First-principles data

Compound; Symmetry; System; Functional; Remark; Result; measured
SnGeTe2; R-3m; +2% uniaxial strain along [11-20]; PBE; -; computed energy gap 0.00 eV; -
V2O5 (vanadium pentoxide); Pmmn; uniaxially strained by +2% along [100]; LDA; -; mean atomic volume 11.7 Å3/atom; unstrained V2O5 (Pmmn): volume 12.80 Å³/atom (292 K, diffraction)
Zr6Co7Al16; Fm-3m; +1% uniaxial strain along [001]; PBEsol; -; "density 5.434 g/cm3; average distance from each atom to its closest neighbor 2.513 Å; shortest Zr–neighbor distance in the first coordination shell 2.803 Å; d_max from Zr to its first coordination shell 3.324 Å; strain averaged over the two transverse directions -0.489 %"; -
S1 Se3 Si1 Sn1; -; sheet, with the lattice vectors of SnGeSSe3; r2SCAN; without LO-TO splitting; highest-frequency Γ mode without LO–TO splitting 410 cm^-1; -
I8 Nb1 Ta1; P422; -; PET-OMat-S (machine-learned potential); "doubtful: it relaxed to a cell whose proportions differ from the given one's by over 8%; without LO-TO splitting"; highest-frequency Γ mode without LO–TO splitting 185 cm^-1; -
Ga1 In3 S2 Se2; P3m1; -2.4% (0001) biaxial strain; PBE+D3(BJ); -; mean atomic volume 25.6 Å3/atom; -
C1 N1 Sc6 Y2; Fm-3m; -; PBE; -; mean atomic volume 20.5 Å3/atom; -
C15 LaNi2; -; -1.5% (001) biaxial strain; WC; -; density of electronic states g(E) within roughly 0.2 eV on either side of the Fermi level 0.574 states/eV per atom; -
Ba1 K1 Nb1 O6 Zr1; F-43m; +1.6% biaxial strain parallel to (001), zero out-of-plane strain; LDA; -; "hole effective mass m_h* harmonically averaged over directions 1.355 m_e; strain energy per atom 9.670 meV per atom; avg. in-plane stress (+ = tension) 7.009 GPa"; -
Ga3 In1 S1 Se3; P3m1; -1.2% (0001) biaxial strain; LDA; -; hole effective mass m_h* harmonically averaged over directions 0.218 m_e; -
Nb1 S8 W3; Pmm2; +2.4% (010) biaxial strain; r2SCAN+D3(BJ); -; mean atomic volume 19.0 Å3/atom; -
TiO2; Fd-3m; -; r2SCAN; -; compression modulus 99 GPa; TiO2 (rutile, P42/mnm): bulk modulus 216 GPa
Bi1 Sb1 Se3; C2/m; -; LDA; doubtful: it includes the strain energy of another functional's geometry; E_form -0.23 eV per atom; -
Ni3 Pd1 Si4; Pm; -1.5% (001) biaxial strain; PBEsol; -; "d_max from Ni to its first coordination shell 2.750 Å; lattice strain Δd/d_0 of the (001) planes 1.504 %"; -
H3 Li2 Na1; P-3m1; uniaxially strained by -2% along [11-20]; GW (G₀W₀@PBE); -; computed energy gap 5.73 eV; -
Ba2 Bi1 Nb1 O6; P4/mmm; pressurized to 4 GPa; PBE; -; "unit-cell edge length a 4.282 Å; cell length c 8.544 Å; density 7.129 g/cm3; average distance from each atom to its closest neighbor 2.247 Å; shortest Nb–neighbor distance in the first coordination shell 1.915 Å; d_max from Nb to its first coordination shell 2.141 Å"; -
B2 Lu1 Ru3; P6/mmm; -1.5% (0001) biaxial strain; PET-OMat-S (machine-learned potential); -; mean atomic volume 12.8 Å3/atom; unstrained B2 Lu1 Ru3 (P6/mmm): volume 12.88 Å³/atom (diffraction)
Cd1 Pb5 S6; C2/m; -; PBEsol; -; E_form -0.54 eV per atom; -
AgInSTe; I212121; -; PBE+D3; -; computed E_g^dir 0.358 eV; -
Ga2 Se1 Te1; P3m1; -; PBE+D3(BJ); -; computed E_g^dir 0.303 eV; GaTe0.5Se0.5 (alloy, monoclinic, C2/m): band gap 1.8 eV (nanostructure, photoluminescence)
NaLiAs2Se4; Cm; -; HSE06@PBE; -; computed energy gap 0.90 eV; -
SnO; -; sheet, +1.6% biaxial strain in its plane; PBE+D3; -; EA 2.86 eV; -
Nb; Im-3m; at 8 GPa; WC; -; computed energy gap 0.00 eV; Nb (Im-3m) at ambient pressure: band gap 0 eV (a metal, no gap)
WMo3N4; P3m1; P3m1 order with 12% unlike pairs; PBE; doubtful: it includes the strain energy of another functional's geometry; ΔE relative to the P-3m1 configuration -23.21 meV per atom; -